First-principles data

Q: What does PBE give for tetragonal TiZrBa<sub>2</sub>O<sub>6</sub> [P4mm] (started as P4mm) (remark: doubtful: it includes the strain energy of another functional's geometry)?
A: The formation enthalpy is -3.2 eV per atom.

Task: estimate the PET-MAD-S 1.6 (machine-learned potential) result for wurtzite germanium carbide (started as wurtzite).
Answer: atomic volume 12 Å3/atom

When ZnO (P63mc) is measured, the volume is 11.90 Å³/atom (293 K, diffraction).
Q: What does LDA give for rock-salt zinc monoxide?
A: The atomic volume is 9 Å3/atom.

Task: estimate the B3LYP result for rhombohedral GaAlN<sub>2</sub> [R-3m] (on the lattice of ScGaN2).
Answer: calculated band gap 2.6 eV

Q: What does PBEsol give for monoclinic SiGe<sub>2</sub>Sb<sub>4</sub> [P2<sub>1</sub>/m]?
A: The atomic volume is 32 Å3/atom.

Q: What does PBE give for ZrNb2N3 [P-3m1]?
A: The formation enthalpy is -1.3 eV per atom.

Task: estimate the rev-vdW-DF2 result for orthorhombic Pb<sub>3</sub>SSe<sub>2</sub> [Immm].
Answer: atomic volume 30 Å3/atom

In the lab, Mg0.5Zn0.5O (alloy) shows a band gap of 4.5 eV (film).
Task: estimate the PBE result for trigonal ZnMgO<sub>2</sub> [P3m1] (+1.5% uniaxial strain along [0001]).
Answer: calculated band gap 1.6 eV